How well do first-principles methods describe Li(N2H4)(BH4) (Cc)?

Volume. Calculations give 7.73 Å³/atom with r2SCAN+rVV10. Measurements give 8.55 Å³/atom (298 K, diffraction).